DFT results

According to GFN1-xTB (tight binding), Cu has a modulus of rigidity (Hill average) of 16.70 GPa, a polycrystalline Young's modulus (Hill) of 46.51 GPa, an elastic modulus C11 of 85.61 GPa, an elastic modulus C12 of 65.51 GPa and an elastic modulus C44 of 23.46 GPa. In experiments on it, the shear modulus is 48 GPa (polycrystal, 293 K), the Young's modulus is 130 GPa (fcc, 298 K), the C11 is 168.3 GPa (single crystal, 298 K), the C12 is 121.4 GPa (cubic, single crystal, 298 K) and the C44 is 75.1 GPa (A1, single crystal, 298 K, adiabatic).
According to DFT-PBEsol, ordered CuIn0.5Al0.5S2 in P-3m1 has a modulus of rigidity (Hill average) of 17.35 GPa, a polycrystalline Young's modulus (Hill) of 48.25 GPa, an elastic modulus C11 of 92.16 GPa, an elastic modulus C12 of 37.52 GPa and an elastic modulus C13 of 54.62 GPa.
According to MACE-MPA-0 (machine-learned potential), PbSi7C8 in P3m1 has a modulus of rigidity (Hill average) of 131.3 GPa, a polycrystalline Young's modulus (Hill) of 326.7 GPa, an elastic modulus C11 of 393.4 GPa, an elastic modulus C12 of 120.1 GPa, an elastic modulus C13 of 101.7 GPa and an elastic modulus C33 of 485.3 GPa.
According to DFT-PBE, MgZnO2 in Cmmm (started as Cmmm (form 1)) has a modulus of rigidity (Hill average) of 35.89 GPa and a polycrystalline Young's modulus (Hill) of 97.40 GPa.
According to PET-OMat-S (machine-learned potential), Li2Cr3SO8 in R-3m has a modulus of rigidity (Hill average) of 66.63 GPa, a polycrystalline Young's modulus (Hill) of 168.8 GPa, an elastic modulus C11 of 197.8 GPa, an elastic modulus C12 of 78.76 GPa, an elastic modulus C13 of 67.28 GPa and an elastic modulus C33 of 267.8 GPa.
At the PET-OMat-S (machine-learned potential) level, MnFe2PdNi12 in R-3m shows a modulus of rigidity (Hill average) of 88.21 GPa, a polycrystalline Young's modulus (Hill) of 227.1 GPa, an elastic modulus C11 of 323.2 GPa, an elastic modulus C12 of 118.7 GPa, an elastic modulus C13 of 94.72 GPa and an elastic modulus C33 of 340.1 GPa.
At the PW91 level, Ba3In2O5Cl2 in I4/mmm shows a modulus of rigidity (Hill average) of 29.34 GPa, a polycrystalline Young's modulus (Hill) of 76.28 GPa, an elastic modulus C11 of 117.8 GPa, an elastic modulus C12 of 78.55 GPa and an elastic modulus C13 of 33.67 GPa.
According to MACE-MPA-0+D3(BJ) (machine-learned potential), CuSO3 in P2_1/m has a modulus of rigidity (Hill average) of 22.36 GPa, a polycrystalline Young's modulus (Hill) of 57.02 GPa and a Poisson's ratio (Hill) of 0.275.
According to PW91, B2 IrGa (remark: doubtful: differences from other cells or methods may come from unequal k-meshes, smearings or other settings) has a modulus of rigidity (Hill average) of 62.87 GPa, a polycrystalline Young's modulus (Hill) of 172.4 GPa, an elastic modulus C11 of 300.1 GPa, an elastic modulus C12 of 183.9 GPa, an elastic modulus C44 of 66.29 GPa and a Poisson's ratio (Hill) of 0.371.
At the PET-OMat-S (machine-learned potential) level, ordered PbZr0.5Ti0.5O3 in P4/mmm shows a modulus of rigidity (Hill average) of 82.66 GPa, a polycrystalline Young's modulus (Hill) of 211.8 GPa, a structural energy difference relative to the R3m form of 35.01 meV atom⁻¹, a Poisson's ratio (Hill) of 0.281, an aggregate compressional wave velocity V_P of 5.848 km/s and a polycrystalline transverse sound velocity of 3.227 km/s. In the lab, PbZr0.5Ti0.5O3 (alloy) shows a shear modulus of 30 GPa (ceramic, sample possibly porous).
At the PET-MAD-S 1.6 (machine-learned potential) level, marcasite FeTe2 in Pnnm shows a modulus of rigidity (Hill average) of 75.30 GPa, a polycrystalline Young's modulus (Hill) of 177.9 GPa, a Poisson's ratio (Hill) of 0.181, an aggregate compressional wave velocity V_P of 4.880 km/s, a polycrystalline transverse sound velocity of 3.044 km/s and a Debye temperature from elastic wave velocities of 360.9 K.
At the MACE-MPA-0 (machine-learned potential) level, NaGdGa6 in P4/mmm shows a modulus of rigidity (Hill average) of 25.22 GPa, a polycrystalline Young's modulus (Hill) of 63.88 GPa, an elastic modulus C11 of 76.82 GPa, an elastic modulus C12 of 31.75 GPa, an elastic modulus C13 of 31.17 GPa and an elastic modulus C33 of 68.97 GPa.
According to PET-MAD-S 1.6 (machine-learned potential), YSc2P3 in P4/mmm has a modulus of rigidity (Hill average) of 68.78 GPa, a polycrystalline Young's modulus (Hill) of 164.9 GPa, an elastic modulus C11 of 176.4 GPa, an elastic modulus C12 of 67.90 GPa, an elastic modulus C13 of 28.40 GPa and an elastic modulus C33 of 218.6 GPa.
At the DFT-PBE level, Zr3GeO8 in Cmmm (using the Sn3GeO8 cell parameters) shows a modulus of rigidity (Hill average) of 99.14 GPa, a polycrystalline Young's modulus (Hill) of 259.4 GPa, a Poisson's ratio (Hill) of 0.308, an aggregate compressional wave velocity V_P of 8.042 km/s and a polycrystalline transverse sound velocity of 4.234 km/s.
According to SevenNet-l3i5 (machine-learned potential), MnAlPb in P4/nmm has a modulus of rigidity (Hill average) of 31.55 GPa, a polycrystalline Young's modulus (Hill) of 74.00 GPa, an elastic modulus C11 of 115.7 GPa, an elastic modulus C12 of 22.69 GPa, an elastic modulus C13 of 12.06 GPa and an elastic modulus C33 of 47.53 GPa.
According to PET-OMAD-S (machine-learned potential), LiPtIn2 in Fm-3m has a modulus of rigidity (Hill average) of 27.57 GPa, a polycrystalline Young's modulus (Hill) of 75.36 GPa, an elastic modulus C11 of 105.6 GPa, an elastic modulus C12 of 88.54 GPa, an elastic modulus C44 of 57.12 GPa and a Poisson's ratio (Hill) of 0.367.
At the PET-OMat-S (machine-learned potential) level, ZrNbCN in P3m1 shows a modulus of rigidity (Hill average) of 127.3 GPa, a polycrystalline Young's modulus (Hill) of 325.5 GPa, an elastic modulus C11 of 446.4 GPa, an elastic modulus C12 of 140.8 GPa, an elastic modulus C13 of 132.1 GPa and an elastic modulus C33 of 497.5 GPa.
At the DFT-PBEsol level, CsRbMnH6 in F-43m (using the CsKMnH6 cell parameters) shows a modulus of rigidity (Hill average) of 6.25 GPa, a polycrystalline Young's modulus (Hill) of 16.66 GPa, an elastic modulus C11 of 25.01 GPa, an elastic modulus C12 of 12.26 GPa, an elastic modulus C44 of 6.18 GPa and a largest single-site spin moment (m_max) of 3.063 μ_B.
According to DFT-r2SCAN, GaP has a modulus of rigidity (Hill average) of 56.01 GPa, a polycrystalline Young's modulus (Hill) of 139.3 GPa, an elastic modulus C11 of 143.0 GPa, an elastic modulus C12 of 64.07 GPa and an elastic modulus C44 of 70.84 GPa. In the lab, GaP (F-43m) shows a shear modulus of 55.3 GPa (isotropic average of measured elastic constants), a Young's modulus of 142 GPa, a C11 of 140.5 GPa (298 K), a C12 of 62 GPa (cubic) and a C44 of 70.33 GPa (single crystal, 300 K).
At the DFT-PBE level, cubic RbPbBr3 in Pm-3m shows a modulus of rigidity (Hill average) of 7.47 GPa, a polycrystalline Young's modulus (Hill) of 19.78 GPa, an elastic modulus C11 of 43.67 GPa, an elastic modulus C12 of 6.30 GPa and an elastic modulus C44 of 3.59 GPa.
At the MEAM (force field) level, Pt2Cu3 in R-3m shows a modulus of rigidity (Hill average) of 55.45 GPa, a polycrystalline Young's modulus (Hill) of 151.6 GPa, an elastic modulus C11 of 299.1 GPa, an elastic modulus C12 of 159.1 GPa, an elastic modulus C13 of 143.1 GPa and an elastic modulus C33 of 235.6 GPa.
According to PET-OMat-S (machine-learned potential), In2CN in R-3m (using the Sc2CN cell parameters) has a modulus of rigidity (Hill average) of 104.7 GPa, a polycrystalline Young's modulus (Hill) of 271.4 GPa, an elastic modulus C11 of 372.0 GPa, an elastic modulus C12 of 163.4 GPa, an elastic modulus C13 of 140.2 GPa and an elastic modulus C33 of 362.6 GPa.
At the rigid-ion Morse (force field) level, rutile SnO2 shows a modulus of rigidity (Hill average) of 116.7 GPa, a polycrystalline Young's modulus (Hill) of 296.1 GPa, an elastic modulus C11 of 302.1 GPa, an elastic modulus C12 of 188.1 GPa, an elastic modulus C13 of 131.4 GPa and an elastic modulus C33 of 421.6 GPa. Measurements on it find a shear modulus of 98 GPa (polycrystal, 293 K), a Young's modulus of 263 GPa (298 K), a C11 of 261.7 GPa (cassiterite (rutile structure), 298 K), a C12 of 177.2 GPa (single crystal), a C13 of 155.5 GPa (single crystal) and a C33 of 449.6 GPa (cassiterite (rutile structure), 298 K).
At the DFT-PBE level, Hg3ZnSSe3 in R3m (on the lattice of Cd3ZnSSe3) (remark: doubtful) shows a modulus of rigidity (Hill average) of 15.08 GPa, a polycrystalline Young's modulus (Hill) of 41.32 GPa, an elastic modulus C11 of 79.65 GPa, an elastic modulus C12 of 44.29 GPa, an elastic modulus C13 of 36.28 GPa and an elastic modulus C33 of 83.33 GPa.
According to DFT-r2SCAN, ordered InP0.75As0.25 in Pm has a modulus of rigidity (Hill average) of 32.75 GPa, a polycrystalline Young's modulus (Hill) of 84.21 GPa, a Poisson's ratio (Hill) of 0.286, an empirical-model Hv of 4.945 GPa and an aggregate compressional wave velocity V_P of 4.704 km/s.
At the Stillinger-Weber (force field) level, wurtzite CdTe (initially wurtzite) shows a modulus of rigidity (Hill average) of 15.35 GPa, a polycrystalline Young's modulus (Hill) of 38.93 GPa, an elastic modulus C11 of 49.44 GPa, an elastic modulus C12 of 18.43 GPa, an elastic modulus C13 of 16.21 GPa and an elastic modulus C33 of 51.68 GPa. Experimentally, CdTe (F-43m) has a shear modulus of 14.2 GPa and a Young's modulus of 38.4 GPa.
At the PET-OMat-S (machine-learned potential) level, Fe4CoPdNi2 in Amm2 shows a modulus of rigidity (Hill average) of 52.32 GPa and a polycrystalline Young's modulus (Hill) of 140.7 GPa.
According to MACE-MPA-0 (machine-learned potential), Li8SrCdB4O12 in P2/m has a modulus of rigidity (Hill average) of 30.90 GPa, a polycrystalline Young's modulus (Hill) of 81.21 GPa, a Poisson's ratio (Hill) of 0.314, an aggregate compressional wave velocity V_P of 6.241 km/s, a polycrystalline transverse sound velocity of 3.248 km/s and a Debye temperature from elastic wave velocities of 491.0 K.
At the PBE+D3 level, HgCd2Te3 in P3m1 shows a modulus of rigidity (Hill average) of 10.60 GPa, a polycrystalline Young's modulus (Hill) of 29.04 GPa, an elastic modulus C11 of 55.72 GPa, an elastic modulus C12 of 30.51 GPa, an elastic modulus C13 of 26.39 GPa and an elastic modulus C33 of 56.45 GPa.
At the PET-OMat-S (machine-learned potential) level, Mg3Cd3S5Se in P3m1 shows a modulus of rigidity (Hill average) of 17.77 GPa, a polycrystalline Young's modulus (Hill) of 47.86 GPa, an elastic modulus C11 of 76.66 GPa, an elastic modulus C12 of 42.94 GPa, an elastic modulus C13 of 35.31 GPa and an elastic modulus C33 of 86.91 GPa.
According to MACE-MPA-0 (machine-learned potential), OsTeSe in Pmn2_1 (using the FeTeSe cell parameters) has a modulus of rigidity (Hill average) of 80.10 GPa, a polycrystalline Young's modulus (Hill) of 218.8 GPa, a Poisson's ratio (Hill) of 0.366, an aggregate compressional wave velocity V_P of 5.676 km/s, a polycrystalline transverse sound velocity of 2.609 km/s and a Debye temperature from elastic wave velocities of 329.9 K.
At the PET-OMAD-S (machine-learned potential) level, MoPdGe in P-62m shows a modulus of rigidity (Hill average) of 76.09 GPa, a polycrystalline Young's modulus (Hill) of 203.4 GPa, an elastic modulus C11 of 297.6 GPa, an elastic modulus C12 of 155.8 GPa, an elastic modulus C13 of 171.4 GPa and an elastic modulus C33 of 278.4 GPa.